- ZnSnTe<sub>2</sub>, free-standing 2D crystal, under an in-plane biaxial strain of -1.5%: PBEsol calculated minimum direct band gap 1.095 eV
- orthorhombic BaGeO<sub>3</sub> [Amm2]: PBE hole effective mass (harmonic mean over directions) 1.732 mₑ, Hill-averaged shear modulus G<sub>H</sub> 29.61 GPa, Young's modulus E in the Hill approximation 76.29 GPa, Voigt-Reuss-Hill Poisson ratio ν<sub>VRH</sub> 0.288, aggregate compressional wave velocity V<sub>P</sub> 4.191 km/s
- rhombohedral ordered Zn<sub>1.5</sub>Cd<sub>0.5</sub>Sn<sub>0.5</sub>Si<sub>0.5</sub>O<sub>4</sub> [R3m]: PBE electron effective mass m* 0.23 mₑ
- La2AlRuO6 [P4/mmm]: LDA atomic volume 11 Å³ per atom
- tetragonal ordered Zr<sub>0.5</sub>Ti<sub>0.5</sub>N [P4/mmm]: r²SCAN C13 125.8 GPa, C33 573.7 GPa, C44 143.3 GPa, Voigt-Reuss-Hill Poisson ratio ν<sub>VRH</sub> 0.240, aggregate compressional wave velocity V<sub>P</sub> 8.867 km/s, polycrystalline transverse sound velocity 5.187 km/s
- orthorhombic PdPt<sub>3</sub>Co<sub>4</sub> [Pmmm]: PBEsol a 2.648 Å, unit-cell parameter b 5.299 Å, cell length c 7.326 Å, D<sub>calc</sub> 14.98 g/cc, average nearest-neighbor distance 2.618 Å, shortest Co–X distance (X in the first shell) 2.615 Å
- spinel SnCd<sub>2</sub>O<sub>4</sub>: PBE aggregate compressional wave velocity V<sub>P</sub> 5.063 km/s, polycrystalline transverse sound velocity 2.303 km/s, elastic-constant Debye temperature T<sub>D</sub> 317.7 K
- Nb3AsP2 [Cm], Cm order with 25% unlike pairs: revTPSS average DOS within approximately ±0.4 eV of the Fermi level 0.275 states/eV per atom
- trigonal MoSeS [P-3m1], under biaxial strain of +3.6% in the (0001) plane, other dimensions fixed: PBE+D3(BJ) calculated bandgap energy 0.4 eV; vs experiment: MoSeS (P3m1): optical gap 1.68 eV (film, 1 layer, photoluminescence)
- wurtzite GaAs [P6<sub>3</sub>mc]: LDA atomic volume 22 Å³ per atom; vs experiment: GaAs (F-43m): volume 22.59 Å³/atom (diffraction)
- Bi2S3, sheet, +2% biaxial strain in its plane: PBEsol+D3(BJ) CBM depth below vacuum 4.6 eV
- cubic ZnNi<sub>4</sub>Zr [F-43m], under uniaxial strain of -1.6% in the [001] direction: PBEsol atomic volume 12 Å³ per atom
- trigonal Cu<sub>3</sub>CsS<sub>2</sub> [P-3m1], under uniaxial strain of -1.5% in the [1-100] direction: PBE (remark: doubtful) electron effective mass m* 0.48 mₑ
- antiperovskite RhFe<sub>3</sub>N: PBE largest local spin magnetic moment μ<sub>spin</sub> 2.510 Bohr magnetons
- hexagonal VHfN<sub>2</sub> [P-6]: PBEsol average DOS within approximately ±0.4 eV of the Fermi level 0.429 states/eV per atom
- zinc-blende GaN [F-43m], -0.75% biaxial strain in the (001) plane: PBE D<sub>calc</sub> 5.954 g/cc, average nearest-neighbor distance 1.965 Å, shortest N–X distance (X in the first shell) 1.965 Å, longest N bond length in the first coordination shell 1.965 Å, out-of-plane strain normal to (001) 0.770 %; vs experiment: unstrained GaN (zincblende, F-43m): density 6.095 g/cm³